MACE-MPA-0 (machine-learned potential) run on Rb2AuCuTe2 (P-6m2) finished: formation energy = -0.64 eV per atom
r²SCAN run on WVN (tungsten vanadium nitride) (P2/m) finished: electron-phonon coupling strength λ = 0.445, electron mean free path at 300 K = 3.563 nm
PBEsol run on Ti3Nb3Al2C4 (titanium niobium aluminum carbide) (P-3m1) finished: B0 = 188 GPa
HSE06 run on B1 ScSe, under biaxial strain of -2% in the (001) plane finished: density of electronic states g(E) within roughly 0.2 eV on either side of the Fermi level = 0.458 states/eV per atom, average electron speed at the Fermi level = 8.539 10⁵ m/s, strain energy Es = 12.88 meV/atom, average in-plane stress (tensile positive) = -5.402 GPa
PBEsol run on MgZn5 (P-6m2) finished: density of electronic states g(E) within roughly 0.2 eV on either side of the Fermi level = 0.253 states/eV per atom, free-carrier plasma energy averaged over all directions = 7.768 eV, Drude ħω_p (ab-plane component) = 7.825 eV, c-axis unscreened plasma energy = 7.653 eV, directionally averaged resistivity–mean free path product = 10.48 10⁻¹⁶ Ω m², resistivity–mean free path product in the basal plane = 10.43 10⁻¹⁶ Ω m²
PBEsol run on tetragonal scheelite BiVO4 (I4_1/a) finished: volume = 12.6 Å3/atom; vs observed: BiVO4 (Pbcn): volume = 13.46 Å³/atom (diffraction)
r²SCAN run on Ca3MgPAsI2 (Pm) finished: formation energy = -1.54 eV per atom
r2SCAN+SOC run on SnSi6C (Pm) finished: formation energy = 0.25 eV per atom
PBEsol run on BaAlGa2Si (barium aluminum gallium silicide) (I4mm) finished: volume = 21.6 Å3/atom
BEEF-vdW run on Sb2Al2PAs3 (R3m) finished: density of electronic states g(E) within roughly 0.2 eV on either side of the Fermi level = 0.374 states/eV per atom
PBEsol run on MnAlSn (Pnma), -1.6% biaxial strain in the (001) plane finished: strain energy Es = 4.249 meV/atom, average in-plane stress (tensile positive) = -2.847 GPa
HISS run on intermetallic SrNi2Cu3 (P6/mmm) (remark: doubtful) finished: density of electronic states g(E) within roughly 0.2 eV on either side of the Fermi level = 0.250 states/eV per atom
GW (G₀W₀@HSE06) run on Ge2Bi2S5 (P-3m1) finished: computed Eg (direct) = 1.035 eV
rVV10 run on In3Ga5Se5S3 (P3m1) finished: volume = 26.2 Å3/atom
r²SCAN run on Na3BiSe4 (sodium bismuth selenide) (I-42m) (remark: doubtful) finished: ε(0) = 7.0
PBEsol run on intermetallic ScNb2Al4 (I4/mmm) finished: formation energy = -0.39 eV per atom
AM05 run on LaRuCo2 (C2/m) finished: magnetic moment per atom = 0.63 μ_B/atom
SOGGA run on PbMn2O6 (lead manganese oxide) (P-31m) (remark: not the ground state) finished: density of electronic states g(E) within roughly 0.2 eV on either side of the Fermi level = 0.368 states/eV per atom, spin polarisation in the vicinity of the Fermi level = 66.37 %, maximum local spin moment = 2.572 μ_B
HISS run on KErTe2 (potassium erbium telluride) (R-3m) (remark: doubtful) finished: computed energy band gap = 2.29 eV
r²SCAN run on RbLiZrF6 (P312) (remark: without LO-TO splitting) finished: top zone-centre optical mode = 576 cm-1
DD-RSH-CAM run on Al6P5As (C222) finished: computed energy band gap = 2.24 eV
HSEsol+SOC run on Ca3NiAl3Si2 (calcium nickel aluminum silicide) (P-62m) (remark: doubtful) finished: density of electronic states g(E) within roughly 0.2 eV on either side of the Fermi level = 0.355 states/eV per atom
r²SCAN run on D022 NbAl3 (I4/mmm) finished: elastic stiffness c33 = 293.7 GPa, elastic stiffness c44 = 116.6 GPa, νH = 0.170, longitudinal sound speed in the polycrystalline material = 7.974 km s⁻¹, polycrystalline shear wave velocity = 5.028 km s⁻¹, Debye temperature from elastic constants = 657.7 K
PBEsol run on intermetallic LaZr2Ni (P4/mmm) finished: directionally averaged resistivity–mean free path product = 12.59 10⁻¹⁶ Ω m², resistivity–mean free path product in the basal plane = 13.13 10⁻¹⁶ Ω m², ρ0 × λ (∥ c) = 11.62 10⁻¹⁶ Ω m², νH = 0.333, longitudinal sound speed in the polycrystalline material = 3.965 km s⁻¹, polycrystalline shear wave velocity = 1.985 km s⁻¹